Calculated properties

r²SCAN run on CaCdGe₂N₄ in I4̄ finished: average volume per atom = 13.2 Å³/atom
r²SCAN run on orthorhombic perovskite NaPaO₃ finished: average volume per atom = 14.5 Å³/atom
r²SCAN run on Rh₂SbTe₂ in P6₃/mmc finished: average volume per atom = 22.6 Å³/atom
vdW-DF3-opt2 run on TiSCl in Pmmn finished: average volume per atom = 19.2 Å³/atom
r²SCAN+rVV10 run on Li₈BaCd in C2/m finished: average volume per atom = 24.8 Å³/atom
r²SCAN+rVV10 run on Na₃CrO₃F₃ in R3 finished: average volume per atom = 12.1 Å³/atom
r²SCAN run on TiMo₂C₂ in P3̄m1 finished: average volume per atom = 11.4 Å³/atom
HSE run on RhPS in P213 finished: average volume per atom = 14.8 Å³/atom
r²SCAN+rVV10 run on Cs₆Pd₅Se₁₂ in P1̄ finished: average volume per atom = 32.3 Å³/atom
r²SCAN run on Cd₄Al₆O₁₂Se in I4̄3m finished: average volume per atom = 15.3 Å³/atom
r²SCAN+rVV10 run on CaMgGe in P4/nmm finished: average volume per atom = 23.4 Å³/atom
r²SCAN+rVV10 run on PbThTe in P4/nmm finished: average volume per atom = 30.4 Å³/atom
r²SCAN+rVV10 run on NaAcS2 in R-3m finished: average volume per atom = 26.9 Å³/atom
r²SCAN run on K₂BaMgAs₂ in Pmc2₁ finished: average volume per atom = 30.6 Å³/atom
r²SCAN run on half-Heusler MgAgAs finished: average volume per atom = 20.1 Å³/atom; vs experiment: volume = 20.25 Å³/atom (diffraction)
r²SCAN run on HF in Cmc2₁ finished: average volume per atom = 8.6 Å³/atom
r²SCAN run on NaAlVO4F in C2/c finished: average volume per atom = 11.5 Å³/atom
r²SCAN run on ZrBeP₂ in P3m1 finished: average volume per atom = 17.3 Å³/atom
r²SCAN run on AlTiO₃(OH) in Pm finished: average volume per atom = 8.6 Å³/atom
r²SCAN run on Sc₂WAlC₂ in P6₃/mmc finished: average volume per atom = 14.3 Å³/atom
r²SCAN+rVV10 run on NaEuSnF₆ in P3 finished: average volume per atom = 13.3 Å³/atom
r²SCAN run on K₃Sc(BO₃)₂ in P3̄m1 finished: average volume per atom = 13.9 Å³/atom
r²SCAN run on CaPtZn2Ge in I4mm finished: average volume per atom = 18.7 Å³/atom
HSE06+D3 run on InAlTe2 in I4/mcm finished: average volume per atom = 28.1 Å³/atom